| crystal | space group | theory | remark | result | experiment |
|---|---|---|---|---|---|
| SnHgAg2Se3S | P1 | HSE06 | - | calculated smallest valence-to-conduction band separation at the same k-point 0.96 eV | - |
| double perovskite IrCaSr2O6 | - | r2SCAN | - | calculated smallest valence-to-conduction band separation at the same k-point 0.80 eV | - |
| chalcopyrite copper indium sulfide | I-42d | HSE06 | - | calculated smallest valence-to-conduction band separation at the same k-point 1.29 eV; calculated Eg (with SOC) 1.28 eV; mass density 4.68 g/cm³; energy relative to the most stable decomposition products -80 meV per atom | band gap = 1.54 eV (chalcopyrite, 298 K), band gap = 1.53 eV (chalcopyrite, single crystal, 300 K, spectroscopic ellipsometry), density = 4.71 g/cm³ (chalcopyrite) |
| calcium-ferrite-type CaGa2O4 | Pnma | HSE06 | - | calculated smallest valence-to-conduction band separation at the same k-point 5.18 eV; calculated Eg (with SOC) 5.08 eV | - |
| MgS2 | Pa-3 | HSE06 | - | calculated smallest valence-to-conduction band separation at the same k-point 3.78 eV | - |
| Zn3MgTe4 | P-43m | HSE06 | - | calculated smallest valence-to-conduction band separation at the same k-point 2.31 eV; calculated Eg (with SOC) 2.00 eV | Zn3MgTe4 (alloy, F-43m): band gap = 2.4 eV (UV-vis-NIR transmittance) |
| BaMg3GeN4 | Cm | HSE06 | - | calculated smallest valence-to-conduction band separation at the same k-point 2.78 eV; mass density 4.61 g/cm³; energy relative to the most stable decomposition products 20 meV per atom | - |
| Ti2VO4 | C2/m | HSE06 | - | calculated smallest valence-to-conduction band separation at the same k-point 2.19 eV; mass density 4.52 g/cm³; energy relative to the most stable decomposition products 11 meV per atom | - |
| SrSbSe2F | P4/nmm | HSE06 | - | calculated smallest valence-to-conduction band separation at the same k-point 0.16 eV; calculated Eg (with SOC) 0.00 eV | - |
| HgMgO2 | R-3m | B3LYP | - | calculated smallest valence-to-conduction band separation at the same k-point 4.16 eV; calculated Eg (with SOC) 3.63 eV; mass density 7.70 g/cm³; energy relative to the most stable decomposition products 13 meV per atom | - |
| SmIO5 | C2/c | HSE06 | 4f levels left out | calculated smallest valence-to-conduction band separation at the same k-point 3.41 eV; calculated Eg (with SOC) 3.21 eV | - |
| CdAg2GeTe2Se2 | C2 | HSE06 | - | calculated smallest valence-to-conduction band separation at the same k-point 0.96 eV | - |